Computed values

At the r²SCAN+rVV10 level, Si4H11O2(OH) (P1) shows a computed E_g of 5.4 eV.
According to r2SCAN, Y8Fe2As9 (C2/m) has a computed E_g of 0.0 eV.
At the r²SCAN+U level, Fe2VF6 (C2/m, #12) shows a computed E_g of 1.9 eV.
At the HSE06 level, FrLaS2 (R-3m, #166) shows a computed E_g of 3.3 eV.
According to r2SCAN, Na3Tl2Pb2F9 (C2/m) has a computed E_g of 3.6 eV.
According to PBE, WFe2 (P63/mmc) has a computed E_g of 0.0 eV.
At the DD-r²SCANH with spin-orbit coupling level, CsRb2Au3As2 (R-3m) shows a computed E_g of 1.9 eV.
According to PBE, HoRhO3 (Pnma, #62) (remark: 4f levels left out) has a computed E_g of 0.9 eV.
At the r²SCAN+rVV10 level, KSc(CO3)2 (R-3, #148) shows a computed E_g of 4.3 eV.
At the HSE06 level, BaMg2P2 (P-3m1, #164) shows a computed E_g of 1.8 eV.
According to HSE06, P4S6 (P21/m) has a computed E_g of 2.9 eV.
At the r²SCAN+U level, BaCdCo2O5 (P4mm, #99) shows a computed E_g of 0.0 eV.
According to DD-r²SCANH with spin-orbit coupling, elpasolite cesium lithium yttrium bromide has a computed E_g of 6.7 eV. In the lab, Cs2LiYBr6 (Fm-3m) shows a band gap of 5.7 eV.
According to r2SCAN, Ar4K2Te (P-6m2, #187) has a computed E_g of 2.2 eV.
At the r2SCAN level, Na2CoH5 (I4mm, #107) shows a computed E_g of 1.2 eV.
According to r2SCAN, CaBe2N2 (I4/mmm) has a computed E_g of 2.1 eV.
At the r2SCAN level, SrCuIO6 (R3) shows a computed E_g of 1.3 eV.
At the HSEsol level, CdAlBTe4 (I-4, #82) shows a computed E_g of 2.0 eV.
At the DD-RSH-CAM with spin-orbit coupling level, Ca3LaSbTe3 (Pmma) shows a computed E_g of 0.7 eV.
At the r2SCAN level, RbMn2P2H (I4mm, #107) shows a computed E_g of 0.4 eV.
According to GW (G₀W₀@r²SCAN), BaSe3 (P-421m) has a computed E_g of 2.3 eV. Measurements on BaSe3 (P-421m) find a band gap of 1.6 eV (powder, optical absorption edge).
At the HSE06 level, RbMoNS2 (Cmcm, #63) shows a computed E_g of 1.3 eV.
According to PBE, Li2SnS3 (C2/m, #12) has a computed E_g of 1.4 eV. Experimentally, Li2SnS3 (C2/c) has a band gap of 2.38 eV.
At the HSE06 level, NbI2BrCl (Pmmm) shows a computed E_g of 0.6 eV.
According to HSE06, CsAg2F7 (Pmc21, #26) has a computed E_g of 2.3 eV.
According to HSEsol, Ba2HfTiSe6 (P3m1, #156) has a computed E_g of 0.0 eV.
At the HSE06 level, Pb3ZrO8 (R-3) shows a computed E_g of 1.6 eV.
At the DD-r²SCANH level, BeB3P3O13 (P1, #1) shows a computed E_g of 9.8 eV.
At the r²SCAN+rVV10 level, RbGdTeS (Pmmn, #59) shows a computed E_g of 1.8 eV.
According to r2SCAN, LiTlSe2 (I-42d, #122) has a computed E_g of 1.2 eV.
According to HSE06, KMnP (P4/nmm, #129) has a computed E_g of 2.1 eV.
According to HSE06, Rb2AgVS4 (Fddd, #70) has a computed E_g of 2.4 eV.